DFT results

We ran HSE12 on Cu3Au-type Ni3In (+2.4% uniaxial strain along [001]) and found that its N(E) within ~0.2 eV of EF is 0.315 states/eV per atom, its spin polarization around the Fermi energy is -18.93 %, its highest spin moment of any atom is 0.660 Bohr magnetons, its energy difference ΔE with respect to the unstrained lattice is 0.875 meV/atom and its uniaxial stress (tension positive) is 0.985 GPa. When SrNi2P2 in No. 139 is calculated with GGA-PBEsol, the N(E) within ~0.2 eV of EF is 0.630 states/eV per atom, the Drude plasma energy ħω_p averaged over directions is 4.634 eV, the unscreened plasma energy in the basal plane is 5.119 eV, the c-axis unscreened plasma energy is 3.468 eV, the direction-averaged ρλ is 10.86 10⁻¹⁶ Ω m² and the basal-plane resistivity scaling figure of merit (ρ0λ) is 8.794 10⁻¹⁶ Ω m². When TaVN2 in No. 174 is calculated with r²SCAN (remark: doubtful), the bulk resistivity at room temperature is 63 uOhm cm. We ran r²SCAN on Rh3Al5 in No. 187 and found that its formation energy from the elements is -0.6 eV atom⁻¹. When TiSi2C3 in P3m1 is calculated with MS1, the formation energy from the elements is -0.1 eV atom⁻¹. We ran HSEsol on Ag2AuIn in No. 216 and found that its calculated bandgap energy is 0.0 eV. We ran GGA-PBEsol on NaSr2LaSe4 in No. 10 (-1% biaxial strain in the (001) plane) and found that its calculated minimum direct band gap is 1.355 eV. We ran optB88-vdW on Zn3N2 in No. 12 and found that its N(E) within ~0.4 eV of EF is 0.034 states/eV per atom. We ran GGA-PBEsol on MgZn3S2Te2 in R3m and found that its elastic tensor component C13 is 33.32 GPa, its elastic tensor component C33 is 109.6 GPa, its elastic tensor component C44 is 13.38 GPa, its Hill-averaged Poisson ratio is 0.333, its polycrystalline P-wave velocity is 4.205 km/s and its transverse wave speed cT in a polycrystalline solid is 2.104 km/s. When RbCd4P2Bi in No. 166 is calculated with PET-MAD-S 1.6 (machine-learned potential), the cell volume per atom is 28 Å^3/atom. Experiment gives unstrained PoO2 (Fm-3m) a volume of 15.33 Å³/atom (diffraction). When PoO2 in No. 225 (+3% biaxial strain in the (001) plane) is calculated with GGA-PBEsol, the cell volume per atom is 14 Å^3/atom. When CaMg2Ag2 in I4/mmm is calculated with HSE, the incompressibility is 43 GPa. In the lab, unstrained Ca2CuO3 (Immm) shows a highest zone-centre phonon of 670 cm⁻¹ (powder, FTIR transmission). We ran vdW-DF-cx on Ca2CuO3 in Immm (+2% biaxial strain in the (100) plane) (remark: without LO-TO splitting) and found that its ω_max(Γ) is 595 cm-1. As measured, HgTe (phase not stated) has a band gap of 0.0 eV (zero-gap material). When HgTe in No. 62 is calculated with HSE12s+SOC, the calculated bandgap energy is 0.7 eV. We ran GGA-PBEsol on MgZnHg4Se4Te2 in No. 8 (at 4 GPa) and found that its min. optical phonon freq. at Γ (imag. as negative) is 12.71 cm-1. When RbAgSb2S4 in C2 is calculated with r²SCAN (remark: without LO-TO splitting), the ω_max(Γ) is 348 cm-1.